Formula; Space group; Case; experiment; Method; Remark; Result
Cd2Hg3S3Se2; Imm2; -; -; HSEsol; -; average volume per atom 26.1 Å³/atom
hexagonal YPd2In; P63/mmc; pressure: 9 GPa; -; HSE06; without LO-TO splitting; top zone-centre optical mode 200 cm^-1
orthorhombic HfZrP2S2; Imm2; same cell size and shape as HfZrAs2S2; -; r2SCAN; -; DOS within ~0.2 eV of E_F 0.151 states/eV per atom
SnGe2C5; R3m; -; -; optB88-vdW; -; DOS within ~0.2 eV of E_F 0.101 states/eV per atom
tetragonal TaMo4; I4/mmm; -; -; r2SCAN; -; ρλ along the c-axis 10.64 10⁻¹⁶ Ω m²
AuZnAl4; I41/amd; -; -; r2SCAN; -; "theoretical density 5.825 g/cm³; average nearest-neighbor distance ⟨d_NN⟩ 2.567 Å; cell parameter a 5.934 Å; length of lattice vector c 11.99 Å; average nearest-neighbor distance at the 8-coordinate Au site 2.596 Å"
B19 nitinol; -; -; -; PBEsol; doubtful: it relaxed to a cell whose proportions differ from the given one's by over 8%; lowest zone-center optical phonon frequency (negative if imaginary) 114.3 cm^-1
cubic CaAl3; Fm-3m; same cell size and shape as CaMg3; -; HSE06; doubtful; "DOS within ~0.2 eV of E_F 0.656 states/eV per atom; mean magnitude of the group velocity on the Fermi surface 8.259 10⁵ m/s"
tetragonal ZnCdS2; P4/mmm; -; -; SevenNet-0 (machine-learned potential); -; highest phonon frequency at q = 0 for the cell used in the calculation 253.3 cm^-1
monoclinic Sn2TiS6; C2/m; -; -; rVV10; -; E_f -0.76 eV per atom
Ag2GaAlSe4; I-42m; -; -; MACE-MPA-0 (machine-learned potential); -; E_f -0.52 eV per atom
tetragonal HfZr4Ga; P4/mmm; -; -; r2SCAN; -; E_f -0.16 eV per atom
half-Heusler magnesium silver antimonide; -; -; MgAgSb (I-4c2): volume 22.27 Å³/atom (diffraction); r2SCAN; -; average volume per atom 22.9 Å³/atom
monoclinic LiNb3O8 (lithium triniobate); C2/c; -; -; mTASK; doubtful; direction-averaged hole mass m_h (harmonic mean) 2.112 m_e
cubic CaLaAgGa; F-43m; -; -; HSEsol; -; "elastic stiffness constant C44 35.31 GPa; Voigt-Reuss-Hill Poisson ratio ν_VRH 0.292; v_L (polycrystal) 3.847 km/s; aggregate shear-wave velocity V_S 2.085 km/s; Debye temperature from elastic wave velocities 235.1 K"
monoclinic CsK2Na2H5; C2/m; -; -; LDA; -; average volume per atom 18.6 Å³/atom
tetragonal Al4NPAs2; P-42m; -1% (001) biaxial strain; -; TM; -; average volume per atom 18.0 Å³/atom
monoclinic Y2Co2RhSn; C2/m; same cell size and shape as Y2Co2RhGe; -; PBEsol; without LO-TO splitting; top zone-centre optical mode 362 cm^-1
Ba4AsSe2I; P2/m; -; -; HSE06; -; average volume per atom 38.8 Å³/atom
tetragonal HfZrTa2V4Ge4; I4mm; -; -; rSCAN; doubtful: it includes the strain energy of another functional's geometry; E_f -0.59 eV per atom
Pb2MgSnSe4; P2/m; -; -; B1WC; doubtful: the k-points may have missed a band edge, or a crossing of bands; calculated direct band gap 0.468 eV
tetragonal AgAlTe2 (silver aluminum telluride); P-4m2; -; -; r2SCAN; -; "theoretical density 5.272 g/cm³; average nearest-neighbor distance ⟨d_NN⟩ 2.686 Å; cell parameter a 4.323 Å; length of lattice vector c 6.573 Å; average nearest-neighbor distance at the 4-coordinate Al site 2.655 Å"
trigonal Al3PAs2; P3m1; ε_[1-100] = +1%, uniaxial; -; HSE06; -; calculated E_gap 2.03 eV
LiNbO3-type MgTiO3; R3c; -; "MgTiO3 (R-3): Debye temperature 687 K (from elastic constants, from the density and sound velocities measured by Liebermann); MgTiO3 (ilmenite structure, R-3): longitudinal speed of sound 8.38 km/s (polycrystal), transverse speed of sound 4.49 km/s (polycrystal)"; SevenNet-l3i5 (machine-learned potential); -; "elastic stiffness constant C44 54.05 GPa; Voigt-Reuss-Hill Poisson ratio ν_VRH 0.315; v_L (polycrystal) 7.976 km/s; aggregate shear-wave velocity V_S 4.147 km/s; Debye temperature from elastic wave velocities 630.3 K"